formula	space group	case	experimental value	functional	remark	result
LaFe4Al8	I4/mmm	spins alternating (110) planes	-	DFT (PBEsol)	-	average volume per atom 14.8 Å³/atom
W₂FePt₉	No. 123	-	-	EAM (force field)	-	average volume per atom 15.2 Å³/atom
HfW2S8	P-3m1	-	-	rev-vdW-DF2	-	average volume per atom 25.0 Å³/atom
ScPt₂Cd	No. 123	-	-	DFT (PBEsol)	-	incompressibility 164 GPa
ZrPt₆Al	No. 123	-	-	EAM (force field)	-	G_H 29.23 GPa; Young's modulus (Voigt–Reuss–Hill average) 83.34 GPa; elastic tensor component C11 209.7 GPa; elastic tensor component C12 176.6 GPa; elastic tensor component C13 171.3 GPa; elastic tensor component C33 219.8 GPa
Ba₂SnPbO₆	No. 123	-	-	SOGGA	doubtful: it includes the strain energy of another functional's geometry	formation energy -2.03 eV per atom
MgLa₂	No. 139	under an applied pressure of 4.5 GPa	-	PET-MAD-S 1.6 (machine-learned potential)	doubtful: it relaxed to a cell whose proportions differ from the given one's by over 8%	average volume per atom 28.5 Å³/atom
rhodochrosite (MnCO₃)	-	ε_[0001] = -1%, uniaxial	unstrained MnCO3 (calcite, R-3c): ordered moment = 5 μB (for Mn)	DFT-LDA	-	largest local spin magnetic moment μ_spin 4.501 Bohr magnetons
TaAl₂	No. 181	-	-	hybrid DFT (HSE06)	-	DOS near E_F (about ±0.2 eV) 0.432 states/eV per atom
Cs₂La₂SSe₃	No. 156	-	-	DFT (PBEsol)	-	elastic tensor component C13 22.16 GPa; elastic tensor component C33 60.33 GPa; elastic tensor component C44 19.14 GPa; Hill-averaged Poisson ratio 0.273; speed of sound (longitudinal, polycrystalline) 3.506 km/s; shear sound speed (polycrystalline) 1.960 km/s
Fe₂AgMg₃	No. 123	-	-	PBEsol+DMFT	-	calculated band-gap energy 0.00 eV
CdB₂O₄	No. 87	ε_[001] = -3.6%, uniaxial	-	DFT (PBEsol)	-	direction-averaged hole mass m_h (harmonic mean) 1.434 m_e; strain energy 16.89 meV atom⁻¹; axial stress under uniaxial loading (tensile positive) -14.23 GPa
CaH₂	No. 225	(001) biaxial strain, ε = +1%	-	PET-MAD-S 1.6 (machine-learned potential)	-	strain energy 0.711 meV atom⁻¹; mean in-plane stress (negative in compression) 0.899 GPa
MnNi6Zn	P-6m2	-3.6% uniaxial strain along [1-100]	-	PBEsol+DMFT	-	max. long-lived d moment (PM state) 3.420 Bohr magnetons; maximum instantaneous local moment of a d shell 3.604 Bohr magnetons
ordered HfIn₀.₈Al₀.₂	No. 123	-	-	HSE12s+SOC	-	DOS near E_F (about ±0.2 eV) 0.525 states/eV per atom
La3Mg4Lu	P4/mmm	-	-	DFT (r2SCAN)	-	DOS near E_F (about ±0.2 eV) 1.048 states/eV per atom
NaScSe2	P3m1	on the lattice of CuScSe2	-	DFT (r2SCAN)	-	elastic tensor component C44 -72.99 GPa
SrYMg4Pt2	Amm2	+2% uniaxial strain along [100], other dimensions held	-	HSE03	-	calculated band-gap energy 0.00 eV
Fe3SnCd2	P4/mmm	-	-	DFT (PBEsol)	doubtful	magnetocrystalline anisotropy per atom (positive favours an easy axis over an easy plane) 0.025 meV atom⁻¹; K_u 0.263 MJ/m³
Mg₃Cd₃S₄Se₂	No. 156	-	-	DFT (PBEsol)	-	elastic-constant Debye temperature T_D 235.4 K
K₃MnO₄	No. 121	-	-	TM	-	net magnetization 0.25 μB/atom
BaSnO₃	No. 148	-	BaSnO3 (cubic, Pm-3m): density = 7.23 g/cm³ (calculated from lattice constant)	hybrid DFT (HSE06)	-	lattice parameter a 5.682 Å; unit-cell parameter c 17.31 Å; calculated density 6.257 g/cm^3; mean distance to the closest neighbouring atom 2.170 Å; shortest Ba–neighbor distance in the first coordination shell 2.542 Å; maximum distance from Ba to its first-shell neighbors 2.890 Å
V₃Se₂Te₄	No. 156	-	-	r2SCAN+D3(BJ)	-	formation energy -0.51 eV per atom
PdPt4	C2/m	at 8 GPa	-	vdW-DF-cx	-	DOS near E_F (about ±0.2 eV) 1.768 states/eV per atom
Ru7Pb3	C2/m	-	-	DFT (PBEsol)	-	formation energy 0.60 eV per atom
Fr2AsOF5	I4mm	-0.8% uniaxial strain along [110]	-	hybrid DFT (HSE06)	-	average volume per atom 22.6 Å³/atom
Sc₂SiSe	No. 166	ε_[112̄0] = +1.5%, uniaxial	-	DFT (PBEsol)	-	average volume per atom 19.9 Å³/atom
Pd₃Ag₂Pb	No. 65	-	-	hybrid DFT (HSE06)	-	calculated band-gap energy 0.00 eV
C₈H₆F₃NO	No. 2	under an applied pressure of 3 GPa	C8H6F3NO (P-1) at ambient pressure: volume = 10.30 Å³/atom (150 K, diffraction)	r2SCAN+D3(BJ)	-	average volume per atom 8.3 Å³/atom
K₂HgSiTe₄	No. 132	0% unlike-species pairs, P4̄2m ordering	-	DFT (PBEsol)	-	calculated band-gap energy 0.00 eV
Ga4N3P	R3m	at 8 GPa	-	DFT (r2SCAN)	-	lattice parameter a 3.282 Å; unit-cell parameter c 32.79 Å; calculated density 5.730 g/cm^3; mean distance to the closest neighbouring atom 1.968 Å; shortest N–neighbor distance in the first coordination shell 1.921 Å; maximum distance from N to its first-shell neighbors 1.984 Å
Al₄SnSiTe₂	No. 82	(001) biaxial strain, ε = +2%	-	DFT (PBEsol)	-	calculated direct band gap 0.846 eV